PBEsol+D3(BJ) run on K5PS (P4/mmm) finished: atomic volume = 29.1 A^3/atom
hybrid DFT (HSE06) run on In4SnO8 (indium tin oxide) (C2/m) finished: atomic volume = 14.4 A^3/atom
DFT (PBEsol) run on V (Fd-3m) finished: atomic volume = 13.3 A^3/atom; vs observed: V (Im-3m): volume = 13.82 Å³/atom (diffraction)
HSEsol run on GaSbS2 (P2/c) finished: atomic volume = 21.1 A^3/atom
PET-OMat-S (machine-learned potential) run on Sr2Fe3O5 (Cmmm) finished: atomic volume = 14.5 A^3/atom
DFT (PBEsol) run on Sc3Zr3Ru3Cu2Pt (Imm2) finished: atomic volume = 16.7 A^3/atom
DFT (PBEsol) run on CuAgCdSnS2Se2 (P1) finished: atomic volume = 23.8 A^3/atom
MS0 run on CsAgI2 (P4/nmm) finished: atomic volume = 43.5 A^3/atom
optPBE-vdW run on MgPtCuTl intermetallic (F-43m) finished: atomic volume = 17.7 A^3/atom
hybrid DFT (HSE06) run on MgCdHg2S4 (Pm) finished: atomic volume = 25.1 A^3/atom
PET-OMat-S (machine-learned potential) run on Sr2CaIn3Bi6 (C2/m) finished: atomic volume = 31.5 A^3/atom
DFT (PBEsol) run on CuZn2Ga intermetallic (P6_3/mmc) finished: atomic volume = 14.3 A^3/atom